DFT results

ScAgZn2 (110) surface (F-43m), 6.8 Å thick; r2SCAN; calculated energy band gap 0.00 eV
Na3Ba3As2Bi (10-10) surface (P-62m), 21.2 Å thick; HISS+SOC; calculated energy band gap 0.69 eV
HfSnO4 (I41/amd); DSH; calculated energy band gap 5.27 eV
HgZn2CdS4 (Pm); r2SCANh; calculated energy band gap 1.89 eV
KSrBr3 (Cmcm), (100) surface, 8.8 Å film; HISS+SOC; calculated energy band gap 5.09 eV
CeAu4Zn2 (100) surface (I4/mmm), 10.4 Å thick; rVV10; calculated energy band gap 0.00 eV
FrNbF6 (11-20) surface (R-3), 12.2 Å thick; HSEsol; calculated energy band gap 7.38 eV
Sr2AsI, thin (11-20)-oriented layer, about 9 Å thick, orientation given in the ordered crystal's axes, with phosphorus in place of the outermost arsenic; BEEF-vdW; calculated energy band gap 0.97 eV
C2SiGe5 (Pm); HSE06; calculated energy band gap 0.00 eV
BaLa2Zn3 (101) surface (P4/mmm), 14.3 Å thick; AM05; calculated energy band gap 0.00 eV
ScNbO4 (C2/c), (010) surface, 10.5 Å film; HISS (remark: doubtful: the cells may differ in a second way, such as a distortion that only some of them made, so their differences needn't come from the stated change); calculated energy band gap 5.81 eV [lab value: ScNbO4 (P2/c): optical gap = 4.8 eV (from a fit with excitons, not a Tauc plot, at room temperature, by diffuse reflectance, on a powder)]
Rb3OI (P63/mmc); HSEsol+SOC; calculated energy band gap 2.02 eV
Cu2HfS2Se (001) surface (C2/m), 13.3 Å thick; r2SCAN+rVV10; calculated energy band gap 0.89 eV
AgCu4Zn5 (P4/mmm); r2SCAN+D3(BJ)-ATM; calculated energy band gap 0.00 eV
PdCu3Ga3 (P63/m), (0001) surface, 10.4 Å film; LDA (VWN); calculated energy band gap 0.00 eV
CoAuSn4 (101) surface (P4/mmm), 11.1 Å thick; PBEsol; calculated energy band gap 0.00 eV
Li3YAs2, thin (10-10)-oriented layer, about 11 Å thick, orientation given in the ordered crystal's axes, with silver in place of the outermost lithium; HSEsol; calculated energy band gap 0.51 eV
MnSb2 (111) surface (Pa-3), 7.5 Å thick; PBEsol+DMFT; calculated energy band gap 0.00 eV
MgHfPt2Sb2 (I-42d); HSE12s; calculated energy band gap 0.17 eV
TiMo2Al (110) surface (F-43m), 8.8 Å thick; HSE06; calculated energy band gap 0.00 eV
KICl2 (001) surface (C2/c), 8.7 Å thick; LDA; calculated energy band gap 2.34 eV
CaAuAs (11-20) surface (P-6m2), 19.5 Å thick; r2SCAN+rVV10+SOC; calculated energy band gap 0.00 eV
Ti3Ir2CuGaAl2 (Amm2); vdW-DF-C09; calculated energy band gap 0.00 eV
Pd3Ge (010) surface (Pnma), 3.9 Å thick; HSE06; calculated energy band gap 0.00 eV
YCo4Sn6 (001) surface (I-42m), 4.6 Å thick; HSE06; calculated energy band gap 0.00 eV
TlAsTe2 (11-20) surface (R3m), 6.2 Å thick; HSE06; calculated energy band gap 1.11 eV [lab value: bulk TlAsTe2 (amorphous): optical gap = 0.62 eV (300 K)]
PdCuZnAl (110) surface (F-43m), 10.6 Å thick; PBEsol; calculated energy band gap 0.00 eV
Pd2Ni, thin (001)-oriented layer, thickness ≈ 12 Å, indexed as {110} in the underlying cubic cell, Pt substituted for the outermost Pd; r2SCAN; calculated energy band gap 0.00 eV
Ti5V3N2 (I4/mmm); HISS; calculated energy band gap 0.00 eV
CdHg2S2Se (010) surface (Cmc21), 10.9 Å thick; N12-SX; calculated energy band gap 1.52 eV
CrPt5 (101) surface (P4/mmm), 10.6 Å thick; MGGAC; calculated energy band gap 0.00 eV
Na2HfI6 (R-3), nanosheet, 3L; LDA; calculated energy band gap 2.24 eV